First-principles data

According to PBEsol, 2H-AgGaO2 (space group P63/mmc) has a lowest zone-center optical phonon frequency (negative if imaginary) of 39.64 cm^-1, a ⟨ε_∞⟩ of 6.237 and a n_∞ (orientational average) of 2.497.
According to vdW-DF2, rock-salt LaSb (+2% (001) biaxial strain, out-of-plane dimension fixed) has a lowest zone-center optical phonon frequency (negative if imaginary) of 92.37 cm^-1.
At the PBE+D3(BJ) level, TlGaSe2 (space group P-6m2) shows a lowest zone-center optical phonon frequency (negative if imaginary) of 18.29 cm^-1.
At the GFN1-xTB (tight binding) level, MoSSe (space group P-6m2) (remark: doubtful: it relaxed to a cell whose proportions differ from the given one's by over 8%) shows a lowest zone-center optical phonon frequency (negative if imaginary) of 19.45 cm^-1.
At the PET-OMat-S (machine-learned potential) level, Ag5NI2 (space group R-3m) shows a lowest zone-center optical phonon frequency (negative if imaginary) of -151.6 cm^-1.
According to PBEsol, PtInTl (space group F-43m) (in the PtInAl lattice) has a lowest zone-center optical phonon frequency (negative if imaginary) of 151.1 cm^-1.
According to PBEsol, CdZnTe2 (space group P-4m2) has a lowest zone-center optical phonon frequency (negative if imaginary) of 42.74 cm^-1.
At the PET-OMat-S (machine-learned potential) level, Mg2BiSbN4 (space group I-4m2) shows a lowest zone-center optical phonon frequency (negative if imaginary) of 23.36 cm^-1.
According to PBEsol, ScInO3 (space group R-3) has a lowest zone-center optical phonon frequency (negative if imaginary) of 126.1 cm^-1, a ⟨ε_∞⟩ of 4.419, a n_∞ (orientational average) of 2.102 and an optical birefringence (extraordinary minus ordinary) of -0.163.
According to PET-OMat-S (machine-learned potential), Fe2RuNiB2 (space group Fmm2) has a lowest zone-center optical phonon frequency (negative if imaginary) of -115.5 cm^-1.
According to PBE+D3(BJ), alpha-ZrNCl has a lowest zone-center optical phonon frequency (negative if imaginary) of 77.59 cm^-1, a ⟨ε_∞⟩ of 5.471 and a n_∞ (orientational average) of 2.339. Experiment gives ZrNCl (R-3m) an electronic permittivity of 5 (in the basal plane, optical reflectivity).
At the PBEsol level, fluorite-type PtAl2 (space group Fm-3m) (+1% biaxial strain in the (001) plane) shows a lowest zone-center optical phonon frequency (negative if imaginary) of 235.7 cm^-1.
According to PBE, GaAlAsSb (space group R3m) has a lowest zone-center optical phonon frequency (negative if imaginary) of 55.17 cm^-1.
According to PBE, RhPt2 (space group P-3m1) (+0.75% biaxial strain in the (0001) plane) has a lowest zone-center optical phonon frequency (negative if imaginary) of 75.71 cm^-1.
According to PBEsol, Ga2BC2 (space group I4/mmm) has a lowest zone-center optical phonon frequency (negative if imaginary) of -122.7 cm^-1.
According to SevenNet-l3i5 (machine-learned potential), Pt2Si3 (space group P-3m1) has a lowest zone-center optical phonon frequency (negative if imaginary) of 25.22 cm^-1.
According to GFN1-xTB (tight binding), TaW2MoS8 (space group P3m1) (remark: doubtful: it relaxed to a cell whose proportions differ from the given one's by over 8%) has a lowest zone-center optical phonon frequency (negative if imaginary) of 11.82 cm^-1.
According to AM05, CsPbBr2Cl (space group P4/mmm) (under biaxial strain of +1% in the (110) plane) has a lowest zone-center optical phonon frequency (negative if imaginary) of -38.66 cm^-1.
At the PBEsol level, ordered Ga0.5Al0.5P0.5As0.5 (space group Pmm2) (uniaxially strained by -2.4% along [010], zero transverse strain) shows a lowest zone-center optical phonon frequency (negative if imaginary) of 90.72 cm^-1.
At the SevenNet-l3i5+D3(BJ) (machine-learned potential) level, wurtzite CdS (space group P6_3mc) shows a lowest zone-center optical phonon frequency (negative if imaginary) of 34.35 cm^-1.
At the SevenNet-l3i5 (machine-learned potential) level, IrCo3GeSi3 (space group R3) (at p = 2.5 GPa) shows a lowest zone-center optical phonon frequency (negative if imaginary) of 94.13 cm^-1.
At the PET-OMat-S (machine-learned potential) level, ordered Ba0.5Sr0.5WO4 (space group I-4) shows a lowest zone-center optical phonon frequency (negative if imaginary) of 61.34 cm^-1.
According to PBEsol, CsSnI2Br perovskite (space group P4/mmm) (+1.5% [100] uniaxial strain) has a lowest zone-center optical phonon frequency (negative if imaginary) of -72.24 cm^-1.
At the r²SCAN+rVV10 level, alpha-SnO (under biaxial strain of +1.5% in the (001) plane) shows a lowest zone-center optical phonon frequency (negative if imaginary) of 112.2 cm^-1.
At the PBEsol level, Ir2Pd (space group I4/mmm) (under biaxial strain of -0.8% in the (001) plane) shows a lowest zone-center optical phonon frequency (negative if imaginary) of 126.8 cm^-1.
At the revPBE+D3 level, w-BN (space group P6_3mc) (under biaxial strain of -1.2% in the (0001) plane) shows a lowest zone-center optical phonon frequency (negative if imaginary) of 491.2 cm^-1.
At the PBEsol level, ordered AlIn0.5Ga0.5O3 (space group P-6m2) shows a lowest zone-center optical phonon frequency (negative if imaginary) of -207.8 cm^-1.
At the PET-OMat-S (machine-learned potential) level, ordered Ge1.5Sn1.5N4 (space group P-6) shows a lowest zone-center optical phonon frequency (negative if imaginary) of -145.4 cm^-1.
At the MACE-MPA-0 (machine-learned potential) level, ScGaO3 (space group R32) shows a lowest zone-center optical phonon frequency (negative if imaginary) of 156.1 cm^-1.
At the r²SCAN+D3(BJ)-ATM level, Ca2H3PO6 (space group P-62m) shows a lowest zone-center optical phonon frequency (negative if imaginary) of 92.99 cm^-1, a ⟨ε_∞⟩ of 3.005, a n_∞ (orientational average) of 1.733 and an optical birefringence (extraordinary minus ordinary) of -0.008.
At the MACE-MPA-0 (machine-learned potential) level, CuZnO2 (space group R3m) shows a lowest zone-center optical phonon frequency (negative if imaginary) of 43.66 cm^-1.
At the PBEsol level, Sc2O2S (space group P63/mmc) (+1.5% uniaxial strain along [1-100], other dimensions held) shows a lowest zone-center optical phonon frequency (negative if imaginary) of 95.37 cm^-1, a ⟨ε_∞⟩ of 6.449 and a n_∞ (orientational average) of 2.539.